Computed values

Mn4Fe4Ni (I4/mmm)
functional: MACE-MPA-0 (machine-learned potential)
elastic constant C44: 129.6 GPa
ν (Hill average): 0.228

SnAu2InBi (P3m1)
functional: HISS
D(E) averaged from about 0.2 eV below to about 0.2 eV above EF: 0.286 states/eV per atom

NiPd2Fe (P4/mmm)
functional: MVS
remark: doubtful
average Fermi velocity: 3.578 10⁵ m/s

Mg2Sc2Pd3Pt9 (Cm), Cm order with 33% unlike pairs
functional: r²SCAN
heat of formation: -0.8 eV per atom

Sc2Al3BN6 (R3)
functional: HSE06+BSE
binding energy of the first direct exciton: 0.584 eV
E_opt (first bright exciton): 4.146 eV
refractive index at 589 nm including excitonic effects: 2.496

H4NiO2F2 (C2/m)
functional: HSE12s
net magnetic moment μ: 0.2 Bohr magnetons per atom

Ba2Cu2ZnO2S2 (I4/mmm)
functional: MACE-MPA-0 (machine-learned potential)
frequency of the lowest Γ-point optical mode (negative values denote imaginary frequencies): 11.27 cm^-1

Ag2PuCl6 (C2/m)
functional: v2-sregTM
remark: doubtful
average electron effective mass: 5.96 m_e

Li2ZnGeS2Se2 (Fmm2)
functional: SevenNet-l3i5 (machine-learned potential)
VRH shear modulus G: 16.12 GPa
aggregate Young's modulus Y (VRH): 42.42 GPa
ν (Hill average): 0.315
isotropic aggregate VP: 4.118 km/s
transverse wave speed cT in a polycrystalline solid: 2.139 km/s
Debye characteristic temperature from elastic data: 254.2 K

MgHg2S3 (Cm), Cm order
functional: PET-OMAD-S (machine-learned potential)
transverse wave speed cT in a polycrystalline solid: 1.620 km/s
Debye characteristic temperature from elastic data: 187.8 K

Ta7CrAu4 (I4mm)
functional: r²SCAN
D_calc: 16.97 g/cm³
average nearest-neighbour interatomic distance: 2.790 Å
cell length a: 4.681 Å
c-axis length: 18.81 Å
Cr-site bond length averaged over the 14 nearest neighbours: 2.990 Å

gold (Au) (Fm-3m)
functional: MACE-MPA-0 (machine-learned potential)
volume per atom: 18 Å^3/atom
measured: volume 16.88 Å³/atom (293 K, diffraction)

Ag3ZrF7 (R3m)
functional: HSE06+BSE
binding energy of the first direct exciton: 1.361 eV
E_opt (first bright exciton): 2.468 eV

Sc2TiZnN (P4/mmm), -3% uniaxial strain along [001]
functional: vdW-DF-C09
D(E) averaged from about 0.2 eV below to about 0.2 eV above EF: 0.602 states/eV per atom

cesium hexachlorotantalate (CsTaCl6) (C2/m)
functional: DD-RSH-CAM
calculated Eg: 6.0 eV

C12H10Cl2CdN2O4 (P-1)
functional: MS2
calculated Eg: 3.0 eV

delta-Al3Ni2, +2.25% shear strain between [1-100] and [0001]
functional: PBEsol+DMFT
maximum dynamically screened moment of a d shell in the paramagnetic state: 0.000 μB
largest instantaneous d-shell magnetic moment: 0.938 μB
quasiparticle mass enhancement 1/Z: 1.101

CaMgCu2Sb2 (P-3m1)
functional: PBEsol+D3(BJ)
D(E) averaged from about 0.2 eV below to about 0.2 eV above EF: 0.106 states/eV per atom

Pt4CuAl3 (Pmmm), at 1.5 GPa
functional: vdW-DF-cx
D(E) averaged from about 0.2 eV below to about 0.2 eV above EF: 0.254 states/eV per atom

C7H4Br2O (P21/m), +1.5% biaxial strain in the (010) plane
functional: HSE06+D3
calculated smallest valence-to-conduction band gap at the same k-point: 3.134 eV
strain energy per atom: 0.457 meV atom⁻¹
average in-plane stress (tensile positive): 0.339 GPa

Si3C4 (C2/m)
functional: r²SCAN
D_calc: 3.147 g/cm³
average nearest-neighbour interatomic distance: 1.713 Å
cell length a: 13.22 Å
lattice parameter b: 3.015 Å
c-axis length: 7.598 Å
β (conventional cell): 112.8 deg

Co3Pt (I4/mmm)
functional: r²SCAN
remark: doubtful: it includes the strain energy of another functional's geometry
heat of formation: -0.1 eV per atom

scheelite-type calcium molybdate
functional: LDA
volume per atom: 12 Å^3/atom
measured: volume 12.98 Å³/atom (diffraction)

Ti2SiPTe2 (P-4m2)
functional: rVV10
volume per atom: 21 Å^3/atom